Calculated properties

Q: What does N12 give for Ti substituting for Zr (site 3 of 5) in Zr12PdIn3 (P4/mmm) (8.33% Ti)?
A: The DOS within ~0.4 eV of EF is 1.104 states/eV per atom.

Task: estimate the SOGGA result for neutral sodium on the yttrium site (NaY) (site 2 of 2) in NaO2Y (C2/c, #15) (32-atom cell, μi = μi(pure element)) (remark: doubtful: it includes the strain energy of another functional's geometry).
Answer: E_form 8.83 eV

As measured, TiSi2 (Fddd) has a = 4.8, b = 8.27, c = 8.55 Å (quoted from Rosenkranz and Frommeyer, on the paper's own axes).
Q: What does PBEsol give for C54 TiSi2 (Fddd)?
A: The lattice parameter a is 4.758 Å, the b lattice parameter is 8.173 Å and the unit cell dimension c is 8.507 Å.

Task: estimate the HSE06 result for Au3In2Sn(010) (P21/m, #11) (3.8 Å thick layer).
Answer: theoretical band gap 0.00 eV

Task: estimate the r2SCAN result for neutral nitrogen on the carbon site (NC) (site 1 of 2) in C4K3N4O2Re (P-1, #2) (28-atom host supercell).
Answer: total magnetic moment per cell 1 μ_B

Q: What does r2SCAN+D4 give for ordered Mg0.4Cd0.6S(11-20) (R-3m, #166) (5.6 Å thick layer)?
A: The surface energy σ is 1.10 J m-2.

Q: What does BEEF-vdW give for a neutral vacant palladium site (VPd) (next to 2 Ca and 10 Pd) in CaPd7 (Fm-3m, #225) (32-atom host supercell)?
A: The DOS within ~0.4 eV of EF is 1.225 states/eV per atom.

Q: What does PBEsol give for N8Sc3Ti5 (R-3m, #166)?
A: The formation energy per atom is -1.98 eV/atom.

Q: What does PBEsol give for BaFeNiO8P2 (R3, #146)?
A: The V/N is 12.0 Å3/atom.

Q: What does r2SCAN give for a neutral vacant barium site (VBa) in Ba4P2S (I41/amd, #141) (28-atom host supercell)?
A: The mean outward NN displacement Δr around the defect is 0.619 Å and the maximum host-atom displacement Δr_max is 2.074 Å.

Task: estimate the r2SCAN+D3(BJ)-ATM result for a neutral vacant nitrogen site (VN) (site 1 of 3) in N6TiZr5 (P-3m1, #164) (36-atom host supercell).
Answer: DOS within ~0.4 eV of EF 0.352 states/eV per atom

Q: What does HISS give for Al3Ca2Pd (R-3m, #166)?
A: The DOS within ~0.4 eV of EF is 0.377 states/eV per atom.

Task: estimate the LDA result for a neutral vacant rhodium site (VRh) in Al5RhTi (P4/mmm, #123) (28-atom cell, μi = μi(pure element)) (remark: doubtful: it includes the strain energy of another functional's geometry).
Answer: E_form 3.15 eV

Q: What does N12 give for HfSnZr(100) (P4/nmm, #129) (4.1 Å thick layer)?
A: The theoretical band gap is 0.00 eV.

Task: estimate the HSE06 result for a tin atom occupying a bismuth lattice site (SnBi) in BiPSr2Zn (P-1, #2) (1 out of 6).
Answer: theoretical max. energy gap near EF 0.569 eV and theoretical gap between the highest occupied and lowest unoccupied levels 0.000 eV

Q: What does r2SCAN+D3(BJ) give for a cobalt atom occupying a silver lattice site (CoAg) in AgC4N3 (Cm, #8) (1 out of 4)?
A: The lattice parameter a is 11.84 Å, the b lattice parameter is 7.594 Å, the unit cell dimension c is 6.122 Å, the mean dopant–neighbour distance over the 3 closest atoms is 1.952 Å and the lattice volume change on a per-atom basis is -2.649 %.

Task: estimate the HSE06 result for a tungsten atom occupying a hafnium lattice site (WHf) in HfMoN2 (P-6m2, #187) (25% W-doped).
Answer: DOS within ~0.4 eV of EF 0.293 states/eV per atom

Task: estimate the r2SCAN result for Ge6Mo2W(100) (Fmmm, #69) (7.0 Å thick layer).
Answer: vacuum work function 4.36 eV

Task: estimate the PBEsol result for the (110) surface of Hf4ZrC5 (I4/m) (10.3 Å film).
Answer: vacuum work function 3.76 eV

Task: estimate the MS0 result for a beryllium atom occupying a germanium lattice site (BeGe) in pyrite-type GeN2 (1 out of 16) (remark: doubtful: it includes the strain energy of another functional's geometry).
Answer: substitutional energy 0.48 eV

Q: What does HSE06 give for Co12NbTaW2 (Fmm2, #42)?
A: The theoretical band gap is 0.00 eV.

Task: estimate the r2SCAN+SOC result for a lithium atom occupying a gold lattice site (LiAu) in AuCu3 (Pmmm, #47) (1 out of 8) (remark: doubtful: it includes the strain energy of another functional's geometry).
Answer: substitutional energy -0.27 eV

Q: What does SevenNet-l3i5 (machine-learned potential) give for Ti2MoNi (P4/mmm)?
A: The bulk modulus B0 is 176 GPa.

Task: estimate the PET-OMAD-S (machine-learned potential) result for Ti5ReMo2 (Pmm2).
Answer: transverse elastic wave velocity in the polycrystal 2.261 km/s and ΘD (elastic) 302.9 K